Simulation summary

## cadmium oxide (space group P3m1, trigonal)
r²SCAN + spin-orbit coupling results
r2SCAN+SOC band gap: 0.10 eV
experimental value: CdO (Fm-3m): band gap = 0.8 eV

## Sr$_{4}$(BO$_{3}$)$_{2}$(O$_{2}$) (space group P-1, triclinic)
HSE06 results
calculated smallest direct band-gap energy E$_{g}$,dir: 4.90 eV
calculated band gap with SOC: 4.88 eV

## CsRbNpBr$_{6}$ (space group P-31c, trigonal)
r²SCAN+rVV10 results
electron density-of-states effective mass: 19 m₀
300 K effective density of conduction-band states N$_{C}$: 2e+21 cm^-3
CB1–CB2 separation within the CBM spin channel: 0.00 eV
energy distance to the bottom of the conduction band of opposite spin: 0.58 eV
m$_{h}$*: 8.0 m₀
hole DOS effective mass: 6.6 m₀

## Ba$_{3}$MgRh$_{2}$O$_{9}$ (space group P6$_{3}$/mmc, hexagonal)
HSE06 results
calculated band-gap energy: 1.23 eV

## Mo$_{2}$GeB (space group P6$_{3}$/mmc, hexagonal)
r²SCAN results
enthalpy of formation: -0.24 eV/atom

## Y$_{7}$Pd$_{2}$Se$_{2}$ (space group Imm2, orthorhombic)
r²SCAN results
average Bader volume per Y atom: 20.4 Å3
average Bader volume per Pd atom: 37.7 Å3
average Bader volume per Se atom: 32.9 Å3

## Li$_{2}$V$_{2}$SeS$_{3}$ (space group P3m1, trigonal)
r²SCAN shifted to the HSE06 gap results
calculated offset of the absorption onset above the band gap: 0.87 eV
direct absorption edge (α = 10 μm⁻¹): 1.80 eV

## C$_{24}$H$_{26}$N$_{4}$O$_{6}$S$_{2}$ (space group P-1, triclinic)
r²SCAN+rVV10 results
single-crystal elastic constant C11: 22.8 GPa
single-crystal elastic constant C12: 12.4 GPa
single-crystal elastic constant C13: 7.8 GPa
single-crystal elastic constant C22: 26.3 GPa
single-crystal elastic constant C23: 10.6 GPa
single-crystal elastic constant C33: 21.3 GPa

## Y$_{2}$Rh$_{4}$GaSi$_{3}$ (space group P-4m2, tetragonal)
r²SCAN results
Y 4d PDOS at E$_{F}$ (states/eV/Y atom): 0.81
Rh 4d PDOS at E$_{F}$ (states/eV/Rh atom): 0.44
Ga 4s PDOS at E$_{F}$ (states/eV/Ga atom): 0.039
Ga 4p PDOS at E$_{F}$ (states/eV/Ga atom): 0.46
Si 3p PDOS at E$_{F}$ (states/eV/Si atom): 0.40

## Ni5RhSe8 (space group F-43m)
r²SCAN results
magnetization: 0.024 T
spin polarization at E$_{F}$: 26 %

## PdGe$_{4}$ (space group P4/nbm, tetragonal)
r²SCAN+rVV10 results
enthalpy of formation: 0.08 eV/atom

## indium nitride
HSE06 results
calculated smallest direct band-gap energy E$_{g}$,dir: 0.67 eV
calculated band gap with SOC: 0.67 eV
calculated minimum direct band gap with spin-orbit coupling: 0.67 eV
experimental value: band gap = 0.7 eV (photoluminescence), band gap = 0.7 eV (300 K, direct)